Simulation summary

Compound; Space group; Case; expt.; Functional; Remark; Result
Föppl-structure dilithium peroxide; -; at 4.5 GPa; LiO (P63/mmc) at ambient pressure: optical gap = 3.0 eV (powder, 295 K, UV/Vis diffuse reflectance); HSEsol; -; calculated band gap 4.4 eV
zinc-blende boron monophosphide; F-43m; at 12 GPa; BP (F-43m) at ambient pressure: a = 4.538 Å, density = 2.9 g/cm³; DFT (PBEsol); -; "unit-cell edge length a 4.427 Å; density ρ 3.199 g/cm3; mean nearest-neighbor separation 1.917 Å; shortest center-to-vertex distance in the B coordination polyhedron 1.917 Å; distance from B to its farthest first-shell neighbor 1.917 Å; relative volume change -6.110 %"
palladinite (palladium monoxide); -; at 10 GPa; PdO (P42/mmc) at ambient pressure: volume = 12.23 Å³/atom (diffraction); DFT (PBEsol); -; mean atomic volume 12 Å³/atom
B2NP; P3m1; -; -; DFT-LDA; doubtful: the gap is so narrow that the bands may be inverted; hole effective mass (harmonic mean over directions) 0.327 m_e